DFT results

We ran r2SCAN+rVV10 on TaNbN2Cl2 (P21/m) and found that its atomic volume is 17 Å³ per atom. We ran DFT-r2SCAN on Cu8Zn9NiS18 (P31m) and found that its atomic volume is 18 Å³ per atom. When KSbAs (C2/m) is calculated with r2SCAN+rVV10, the atomic volume is 32 Å³ per atom. We ran DFT-r2SCAN on LaBiMn₂O₆ (R3) and found that its atomic volume is 12 Å³ per atom. We ran DFT-r2SCAN on TlAgHfTe₃ (C2/m) (spin-unpolarized) and found that its atomic volume is 30 Å³ per atom. As measured, Na4Al3Si3O12Cl (P-43n) has a volume of 15.20 Å³/atom (diffraction). When chlorosodalite (Na₄Al₃Si₃O₁₂Cl) is calculated with r2SCAN+rVV10, the atomic volume is 15 Å³ per atom. We ran r2SCAN+rVV10 on ordered BaZr₀.₅Ti₀.₅S₃ (P2₁/c) and found that its atomic volume is 23 Å³ per atom. We ran DFT-r2SCAN on LaIrSn (P-62m) and found that its atomic volume is 23 Å³ per atom. We ran DFT-r2SCAN on Nb2Be2Si (Fdd2) and found that its atomic volume is 13 Å³ per atom. We ran r2SCAN+rVV10 on Ca₂IrSiCl (R3m) and found that its atomic volume is 23 Å³ per atom. When Cs₆Sb₂Se₇ (R3) is calculated with r2SCAN+rVV10, the atomic volume is 42 Å³ per atom. We ran DFT-PBEsol on Nb3BN (Cmcm) and found that its atomic volume is 12 Å³ per atom. We ran vdW-DF-cx on LiNbTeO6 (P312) and found that its atomic volume is 12 Å³ per atom. When ordered Cs₀.₅K₀.₅ClF (I4mm) is calculated with DFT-r2SCAN, the atomic volume is 26 Å³ per atom. We ran DFT-r2SCAN on Ra₂Pt (Fd-3m) and found that its atomic volume is 49 Å³ per atom. We ran DFT-r2SCAN on Na₂Ge₂O₅ (P4/nmm) and found that its atomic volume is 12 Å³ per atom. We ran r2SCAN+rVV10 on Cs₂Zr₃O₇ (P-1) and found that its atomic volume is 19 Å³ per atom. We ran DFT-HSE06 on Bi(CO₃)F (Pnma) and found that its atomic volume is 16 Å³ per atom. When LiMgAuIn (F-43m) is calculated with DFT-r2SCAN, the atomic volume is 18 Å³ per atom. When TcIr₃PtBe₃ (P4mm) is calculated with DFT-PBEsol, the atomic volume is 12 Å³ per atom. In the lab, MoO3 (Pnma) shows a volume of 12.69 Å³/atom (diffraction). We ran r2SCAN+D4 on MoO₃-II (P2₁/m) and found that its atomic volume is 13 Å³ per atom. Measurements on TiO(SO4) (Pnma) find a volume of 12.95 Å³/atom (298 K, diffraction). We ran r2SCAN+D4 on TiO(SO₄) (C2/c) and found that its atomic volume is 12 Å³ per atom. We ran r2SCAN+rVV10 on Na₂Ge₂Si₂O₇ (P-3) and found that its atomic volume is 13 Å³ per atom. In the lab, FeP4 (C2221) shows a volume of 14.13 Å³/atom (diffraction). When high-pressure orthorhombic FeP₄ is calculated with DFT-r2SCAN, the atomic volume is 14 Å³ per atom.